GdCuO2 [R-3m] was studied in r²SCAN, where its calculated energy gap equals 2.92 eV.
Hf4TiTe4 [No. 87] was studied in r²SCAN, where its calculated energy gap equals 0.00 eV.
Ba2CdSeO6 [No. 225] was studied in HSE, where its calculated energy gap equals 1.80 eV.
Within HSE, CoBO3 [R-3c] is found to have a calculated energy gap of 3.27 eV.
CaTbScO4 [No. 19] was studied in HSE (remark: 4f levels left out), where its calculated energy gap equals 6.09 eV.
ScNb2N3 [No. 12] was studied in r²SCAN, where its calculated energy gap equals 0.00 eV.
Within r²SCAN, InZr3N5 [Cmcm] is found to have a calculated energy gap of 0.97 eV.
SrCaCuH5 [No. 40] was studied in HSE, where its calculated energy gap equals 2.86 eV.
Within HSE06+D3, Au4Sb4P8IF47 [P1] is found to have a calculated energy gap of 4.07 eV.
Within r²SCAN, Cu3Zn4 [I-43m] is found to have a calculated energy gap of 0.00 eV.
ScClF2 [No. 63] was studied in HSE06+D3, where its calculated energy gap equals 5.56 eV.
CsScTeSe [C2/c] was studied in HSE, where its calculated energy gap equals 2.74 eV.
PbCu16Ga16Se16S15 [No. 3] was studied in r2SCANh, where its calculated energy gap equals 1.01 eV.
Within r²SCAN, KLiTa4Te3 [No. 123] is found to have a calculated energy gap of 0.00 eV.
Within HSE, TlScO2(OH)2 [No. 6] is found to have a calculated energy gap of 3.13 eV.
AlNbBr8 [No. 63] was studied in HSE, where its calculated energy gap equals 2.43 eV.
ScNb3O6 [No. 148] was studied in HSE, where its calculated energy gap equals 1.04 eV.
YSc15SnSi15O56 [P1] was studied in HSE, where its calculated energy gap equals 5.66 eV.
Within GW (G₀W₀@r2SCAN), C-type scandia (start: r²SCAN) is found to have a calculated energy gap of 6.54 eV. Experimentally, it has a band gap of 6.3 eV.
Within GGA-PBEsol, Zr7C2N6 [No. 212] is found to have a calculated energy gap of 0.00 eV.
Within r2SCAN+rVV10, BiAl2Te4 [No. 118] is found to have a calculated energy gap of 1.06 eV.
Within r2SCAN+U+rVV10, Co8AlTi3TcSi16O51 [No. 1] is found to have a calculated energy gap of 2.20 eV.
Within HSE, W7Te12S14 [No. 143] is found to have a calculated energy gap of 1.08 eV.
Within HSE, CoAsP [No. 14] is found to have a calculated energy gap of 0.72 eV.
Within r²SCAN, V7O8 [No. 121] is found to have a calculated energy gap of 0.00 eV.
LaW2SbO9 [C2/c] was studied in HSE, where its calculated energy gap equals 4.90 eV.
Within HSE06 with spin-orbit coupling, PdPtS2 [P42/m] is found to have a calculated energy gap of 0.82 eV.
Within r²SCAN, Zr4Ta9C11 [No. 1] is found to have a calculated energy gap of 0.00 eV.
LiSbO3 (lithium antimonate) [No. 148] was studied in HSE, where its calculated energy gap equals 4.88 eV.
Within DD-r2SCANH with spin-orbit coupling, CsCu3Ge4Si3S12 [No. 218] is found to have a calculated energy gap of 3.35 eV.
Within HSE, ordered inverse spinel magnesium gallate [No. 91] is found to have a calculated energy gap of 4.72 eV.
Cs2SnGeBr6 [No. 146] was studied in HSE06 with spin-orbit coupling, where its calculated energy gap equals 0.82 eV. Measurements on Cs2SnGeBr6 (alloy, Pm-3m) find a band gap of 1.9 eV (diffuse reflectance).